DFT results

[MACE-MPA-0 (machine-learned potential)] Ba2SrSi6 in C2/m: atomic volume = 24.8 A^3/atom
[rigid-ion Morse (force field)] SnSi2O6 in C2: atomic volume = 14.8 A^3/atom
[Stillinger-Weber (force field)] ordered CdS0.75Se0.25 in Cm: atomic volume = 25.5 A^3/atom
[RPBE] ordered In0.5Ga0.5N in P-4m2: atomic volume = 14.4 A^3/atom
[DFT-PBEsol] SnGeSeTe in R3m: atomic volume = 26.4 A^3/atom
[Stillinger-Weber (force field)] ordered HgSe0.5Te0.5 in R3m: atomic volume = 30.8 A^3/atom
[DFT-PBEsol] silicon-I: atomic volume = 20.1 A^3/atom; vs measured: volume = 20.02 Å³/atom (300 K, diffraction)
[PBE+D3(BJ)] MoSeTe in Pm: atomic volume = 22.1 A^3/atom
[SevenNet-l3i5 (machine-learned potential)] GeN2OSi in Cm: atomic volume = 13.0 A^3/atom
[rev-vdW-DF2] Br4CdPb in P2/m: atomic volume = 32.1 A^3/atom
[DFT (r2SCAN)] CaMgTe4 in P2_1/c: atomic volume = 32.7 A^3/atom
[SevenNet-0 (machine-learned potential)] SrMgO4 in P21/c: atomic volume = 12.4 A^3/atom
[DFT-PBE] CoGeNiSi in P2_1/m: atomic volume = 12.7 A^3/atom
[DFT-PBEsol] Ti3CN2 in P-3m1: atomic volume = 9.5 A^3/atom
[DFT-PBEsol] B2K3O12Ta3 in P-62m: atomic volume = 13.1 A^3/atom; vs measured: volume = 13.02 Å³/atom (diffraction)
[MACE-MPA-0 (machine-learned potential)] ClNaO6Sr2 in Fm-3m: atomic volume = 12.2 A^3/atom
[PBEsol+D3] BaLi2MgO8P2 in P-3: atomic volume = 10.9 A^3/atom
[PET-OMat-S (machine-learned potential)] IrPt3Ag4 in P-6m2: atomic volume = 16.3 A^3/atom
[DFT-PBE] trigonal dititanium carbide in R-3m: atomic volume = 13.2 A^3/atom
[DFT-PBEsol] Ti3SiO8 in C222: atomic volume = 10.7 A^3/atom
[MACE-MPA-0 (machine-learned potential)] Al2As2Ga2NP in Cm: atomic volume = 19.2 A^3/atom
[DFT-PBE] hcp zinc: atomic volume = 15.2 A^3/atom; vs measured: volume = 15.21 Å³/atom (diffraction)
[MACE-MPA-0 (machine-learned potential)] hexagonal Li3Sb in P63/mmc: atomic volume = 19.6 A^3/atom; vs measured: volume = 19.88 Å³/atom (diffraction)
[PET-OMat-S (machine-learned potential)] bronze-phase titanium dioxide: atomic volume = 12.2 A^3/atom; vs measured: TiO2 (P42/mnm): volume = 10.39 Å³/atom (diffraction)
[DFT (r2SCAN)] NbO8Ta2Ti in C2/m: atomic volume = 11.5 A^3/atom
[DFT-PBEsol] ordered Sn0.375Si0.125Ge0.5 in P-43m: atomic volume = 26.5 A^3/atom
[PBE+D3(BJ)] copper metasilicate (CuSiO3) in Pmma (remark: not the ground state): atomic volume = 11.5 A^3/atom; vs measured: CuSiO3 (R-3): volume = 15.50 Å³/atom (diffraction)
[DFT-PBEsol] YSc3B8 in P6/mmm: atomic volume = 10.3 A^3/atom
[Stillinger-Weber (force field)] CdSeTeZn in R3m: atomic volume = 28.1 A^3/atom
[DFT-PBE] ordered AlP0.5Sb0.5 in R3m: atomic volume = 25.3 A^3/atom
[DFT-PBEsol] zinc-blende magnesium selenide: atomic volume = 26.1 A^3/atom
[DFT-PBE] ordered InP0.2As0.8 in I-4m2: atomic volume = 29.0 A^3/atom